Computed values

MoW2N3 [P-62c], -1% biaxial strain in the (11-20) plane by GGA-PBEsol => D(E) averaged from about 0.4 eV below to about 0.4 eV above EF 0.530 states/eV per atom, average in-plane stress (tensile positive) -8.541 GPa
L12 Ni₃Fe by GGA-PBE => D(E) averaged from about 0.2 eV below to about 0.2 eV above EF 0.772 states/eV per atom, mean Fermi velocity ⟨vF⟩ 2.851 10⁵ m/s, DOS spin polarization near EF -60.17 %, Voigt–Reuss–Hill shear modulus 95.21 GPa, Young's modulus (Voigt–Reuss–Hill average) 245.6 GPa, elastic modulus C11 275.8 GPa; vs lab value: C11 = 246 GPa (298 K)
Ti4NiCu3Al4 [Pm], +1.5% biaxial strain in the (001) plane by GGA-PBE => longest Cu bond length in the first coordination shell 2.936 angstrom, strain perpendicular to the (001) plane -0.888 %
zinc-blende ZnS [F-43m], +1.5% shear strain between [110] and [001] by Stillinger-Weber (force field) (remark: without LO-TO splitting) => ω_max(Γ) 474 1/cm; vs lab value: unstrained ZnS (F-43m): highest zone-centre phonon = 277 cm⁻¹ (Raman scattering at room temperature)
InGa₂Al₂Sb₅ (indium gallium aluminum antimonide) [R3m], shear strain of +5.4% between the [112̄0] and [11̄00] directions by RPBE (remark: doubtful: the gap is so narrow that the bands may be crossed or inverted) => calculated VBM–CBM gap 0.11 eV
Zr-Hf compound Zr₃Hf [Pm3̄m] by GGA-PBE => formation energy per atom 0.04 eV/atom
Fe-Co compound Fe₇Co [Im3̄m], +2% biaxial strain in (001), no Poisson relaxation by SevenNet-l3i5 (machine-learned potential) => energy difference ΔE with respect to the unstrained lattice 15.29 meV/atom, average in-plane stress (tensile positive) 9.909 GPa
Pb2HfTiO6 [Fm-3m], +2% biaxial strain in the (001) plane, other dimensions held by r2SCAN meta-GGA (remark: doubtful) => me* 0.94 m_e
erniggliite (Tl₂As₂SnS₆), +2.4% biaxial strain in (0001), no Poisson relaxation by HSE06@PBE => calculated VBM–CBM gap 1.35 eV; vs lab value: unstrained Tl2As2SnS6 (P-3): band gap = 1.68 eV (powder, diffuse reflectance)
LiFeZrO₄ (lithium iron zirconium oxide) [Imma] by r2SCAN meta-GGA => highest spin magnetic moment among all atomic sites 4.100 Bohr magnetons
Sc₅InN₆ (scandium indium nitride) [Cmmm] by MACE-MPA-0 (machine-learned potential) => atomic volume 11.7 Å³/atom
ScInN2 [P4/mmm], +0.5% uniaxial strain along [110] by r2SCAN meta-GGA (remark: without LO-TO splitting) => ω_max(Γ) 528 1/cm